Nb₂VCN₂ (space group P6̄m2, hexagonal) was studied in r2SCAN, where its V/N equals 10.3 Å^3/atom.

fluorite-type LaH2 (space group Fm-3m) was studied in rSCAN, where its V/N equals 15.1 Å^3/atom. In the lab, LaH2 (Fm-3m) shows a volume of 15.17 Å³/atom (diffraction).